First-principles data

According to DFT-r2SCAN, Li5SiN3 (C2221) has a theoretical band gap Eg of 3.79 eV. According to r2SCAN+rVV10, rhombohedral TiSnF6 (R-3) has a theoretical band gap Eg of 2.70 eV. At the r2SCAN+rVV10 level, full-Heusler Pd2TiSn shows a mean atomic volume of 16.3 Å^3/atom. According to a hybrid's calculation of manganese's light (HSE06 ΔSCF on r2SCAN+U's structure, scaled to measurement), orthorhombic SrCaZnF6 (Cmc21) has a Mn²⁺ emission energy of 2.00 eV. At the DFT-r2SCAN level, orthorhombic SrSbF5 (Pbcm) shows an ε_elec from r2SCAN of 2.53. At the DFT-PBE level, hexagonal BaYGa4 (P6/mmm) shows a mass per unit volume of 5.60 g/cm³, a signed distance to the hull of all other phases (positive above) of 11 meV/atom, a cohesive energy of 3.33 eV atom⁻¹ and a total density of states (TDOS) at EF of 0.51 per eV per atom. At the r2SCAN+rVV10 level, tetragonal Tl5OBr3 (I4/mcm) shows a mass per unit volume of 7.56 g/cm³, a signed distance to the hull of all other phases (positive above) of 75 meV/atom and a cohesive energy of 2.91 eV atom⁻¹. At the DFT-PBE level, the aluminum Σ5(310) tilt boundary with copper and yttrium impurities shows a grain boundary energy of -0.681 J/m2, a W_sep of 2.06 J/m2, an E_seg of -0.919 eV per solute and an E_seg (weakest-bound solute) of -0.426 eV.